C4H10Cl2N10Zn (C2/c) (at 4 GPa) was studied in r2SCAN+rVV10 (remark: doubtful), where its effective mass of electrons equals 8.57 m0.
When WO3 (hexagonal, P6/mmm) is measured, the optical gap is 3.17 eV (nanostructure, hydrothermal nanosheet film grown with 20% ethanol, UV-Vis Tauc plot). Within DFT-HSE06, h-tungstia (P6/mmm) (-1% biaxial strain in the (11-20) plane) is found to have a calculated bandgap energy of 1.74 eV.
Ti₂PtSe₆ (C2/m) (at 6 GPa) was studied in DFT (LDA), where its mean density of states in a window of roughly ±0.2 eV centred on E_F equals 0.286 states/eV per atom.
ZrPd₆Ga (Amm2) (+1.5% biaxial strain in the (001) plane, other dimensions held) was studied in DFT-HSE06, where its mean density of states in a window of roughly ±0.4 eV centred on E_F equals 0.216 states/eV per atom.
Within SOGGA, Cs₂Hg₂Br₂I₃Cl (Pm) (+0.8% uniaxial strain along [001]) (remark: doubtful: the result may have an error that comes from the set-up or the analysis) is found to have an effective mass of electrons of 0.50 m0.
Measurements on C22H18N2O2S4 (P21/c) at ambient pressure find a volume of 11.51 Å³/atom (298 K, diffraction). C₂₂H₁₈N₂O₂S₄ (P2₁/c) (at 2 GPa) was studied in r2SCAN+D3(BJ), where its volume per atom equals 9.6 A^3/atom.
Sc₃Sb₂Te (C2/c) was studied in DFT-r2SCAN, where its volume per atom equals 25.6 A^3/atom.
Within DFT-PBEsol, a nanosheet of ordered GeS₁.₅Se₀.₅ (on the lattice of Sn2S3Se) is found to have an electron affinity χ of 6.05 eV.
Al₈N₂P₄SbAs (Amm2) was studied in M11-L, where its calculated bandgap energy equals 0.28 eV.
Within r2SCAN+rVV10, NbMnRhAl (F-43m) is found to have a volume per atom of 13.9 A^3/atom.
Within DFT-r2SCAN, Ga2Al5P7 (R3m) is found to have a reciprocal of the direction-averaged inverse hole effective mass of 0.347 m0.
Zr₂Zn₃Al₃ (Pmmm) was studied in DFT-PBEsol, where its mean density of states in a window of roughly ±0.2 eV centred on E_F equals 0.296 states/eV per atom.
Cu₂In₂Te₃S (C2) (+2.4% uniaxial strain along [001]) was studied in DFT-r2SCAN, where its energy relative to the unstrained structure equals 1.950 meV/atom and its uniaxial stress σ (positive in tension) equals 0.999 GPa.
La₂HfRh₄Ge₃ (P-4m2) (+2% biaxial strain in the (100) plane) was studied in DFT-r2SCAN, where its calculated bandgap energy equals 0.00 eV.
CBrN (Imm2) was studied in rVV10, where its reciprocal of the direction-averaged inverse hole effective mass equals 1.379 m0.
BaCdCu₄O₆ (Pmm2) was studied in SevenNet-0 (machine-learned potential), where its volume per atom equals 14.0 A^3/atom.
Within DFT-PBEsol, Al3P2As (P3m1) is found to have a bulk modulus B of 82 GPa.
Nb3Co2Al3 (P-62m) was studied in DFT-PBEsol, where its lowest zone-center optical phonon frequency (negative if imaginary) equals 129.4 1/cm.
Within DFT-HSE06, AuInGeSe₂S₂ (C2) is found to have a d_min(Ge–first shell) of 2.237 Å and a maximum first-shell Ge–neighbour separation r_max of 2.369 Å.
Sn2Ge3Se2Te3 (Imm2) (-1.5% uniaxial strain along [001]) was studied in DFT-r2SCAN, where its maximum first-shell Ge–neighbour separation r_max equals 3.507 Å and its avg. transverse strain ε_T equals 0.305 %.
HfNiSi3 (P2/m) (-0.8% biaxial strain in the (100) plane) was studied in vdW-DF-cx, where its calculated bandgap energy equals 0.00 eV.
Within DFT (LDA), Ag₄Pb (R-3m) is found to have a formation energy from the elements of 0.16 eV atom⁻¹.
In the lab, unstrained Sr2FeNbO6 (cubic double perovskite, Fm-3m) shows a band gap of 2.06 eV. Sr2FeNbO6 (C2/m) (+2.4% uniaxial strain along [010], other dimensions held) was studied in HISS (remark: not the ground state), where its calculated bandgap energy equals 3.67 eV.
Ta3Fe (Pm-3n) was studied in DFT-r2SCAN, where its Poisson's ratio (Voigt–Reuss–Hill average) equals 0.316, its v_L (polycrystal) equals 4.803 km s⁻¹, its polycrystalline shear wave velocity equals 2.491 km s⁻¹ and its Debye temperature from elastic constants equals 328.9 K.
In the lab, EuMg5 (P63/mmc) shows a volume of 28.07 Å³/atom (diffraction). EuMg₅ (Cmmm) was studied in DFT-r2SCAN (remark: not the ground state), where its volume per atom equals 25.3 A^3/atom.
In experiments on SiO2 (amorphous), the electron mass is 0.5 m_e (film, tunnelling effective mass, thermally grown thin oxide, Fowler-Nordheim tunnelling). Within optB86b-vdW, silicon(IV) oxide (SiO₂) (P2₁/c) (-2.25% biaxial strain in the (100) plane) is found to have an effective mass of electrons of 0.57 m0.
Zr₃Rh₂PdAlIn₂ (Amm2) (-2% biaxial strain in the (001) plane) was studied in DFT-PBEsol, where its volume per atom equals 17.7 A^3/atom.
Within PET-OMat-S (machine-learned potential), TiCo5Ni4 (P4/mmm) is found to have a lowest zone-center optical phonon frequency (negative if imaginary) of 84.17 1/cm.
Within DFT-r2SCAN, Sc₃Ir₂Hg₃ (P-62m) is found to have a volume per atom of 19.4 A^3/atom.
Ti₂W₇ (P-3m1) was studied in DFT-r2SCAN, where its formation energy from the elements equals -0.07 eV atom⁻¹.
Within SevenNet-l3i5 (machine-learned potential), a nanosheet of TiSSe (+1% uniaxial strain in its plane, at right angles to a shortest lattice vector) (remark: without LO-TO splitting) is found to have an ω_max(Γ) of 352 1/cm.
Sc3Al (Pm-3m) was studied in HSEsol, where its calculated bandgap energy equals 0.00 eV.